compound & symmetry & system & experimental value & theory & remark & result \\
\hline
LaZr5Al4 & P4/mmm & - & - & mBEEF & - & density of states within about 0.2 eV of the Fermi level 0.722 states/eV per atom \\
cubic spinel ZnGa$_2$O$_4$ & - & +1.5% uniaxial strain parallel to [110] & - & AM05 & - & theoretical band gap 2.56 eV \\
CaInVF6 & P312 & - & - & DFT-HSE06 & without LO-TO splitting & highest zone-center phonon frequency 504 cm⁻¹ \\
CaBiSe$_3$ & C2/m & - & - & DFT-PBEsol & doubtful & mean electron effective mass 0.36 electron masses \\
RuPdSi & F$\bar{4}$3m & - & - & DFT-r2SCAN & - & bulk modulus 210 GPa \\
KLu$_2$FeO$_6$ & R$\bar{3}$ & - & - & DFT-PBEsol & - & bulk modulus 82 GPa \\
Cs2Ga2SeTe3 & C2 & - & - & DFT-r2SCAN & - & density 4.688 g/cm³; mean distance to the nearest neighbour 2.818 Å; lattice constant b 8.210 Å; lattice constant c 8.020 Å; β of the conventional cell 129.2 °; mean distance from the Cs site to its 4 nearest neighbours 3.759 Å \\
Sc$_2$SiS & R$\bar{3}$m & - & - & DFT-r2SCAN & - & lattice constant a 3.747 Å; lattice constant c 18.95 Å; density 3.244 g/cm³; mean distance to the nearest neighbour 2.677 Å \\
YMgAl & Imma & - & - & HISS & - & theoretical band gap 0.00 eV \\
HfTiO4 & Pmn21 & - & HfTiO4 (columbite-type (alpha-PbO2), disordered cations, Pbcn): bulk modulus 147 GPa (ceramic, 300 K, high-pressure x-ray diffraction) & DFT-PBEsol & - & bulk modulus 218 GPa \\
ZrGeO$_4$ & Cmmm & (001) plane strained biaxially by -1.5% & - & DFT-PBEsol & - & energy relative to the unstrained cell 5.994 meV/atom; mean in-plane stress, positive in tension -5.840 GPa \\
L12 PtCo$_3$ & - & - & - & rSCAN & - & net magnetic moment 1.57 μB per atom \\
TiCrSn$_2$O$_8$ & Immm & - & - & DFT-r2SCAN & - & net magnetic moment 0.17 μB per atom \\
Ga3Al2PAs4 & R3m & -2.4% uniaxial strain along [11-20], other dimensions held & - & DFT-HSE06 & - & lowest optical phonon at the zone centre (negative if imaginary) 48.44 cm⁻¹ \\
CsRbAuP & Ama2 & - & - & EV93 & doubtful & mean electronic relative permittivity 5.990; long-wavelength refractive index (mean over directions) 2.447 \\
MgHg$_7$SSe$_7$ & P3m1 & using the MgCd$_7$SSe$_7$ cell parameters & - & DFT-r2SCAN & - & lowest optical phonon at the zone centre (negative if imaginary) 12.53 cm⁻¹ \\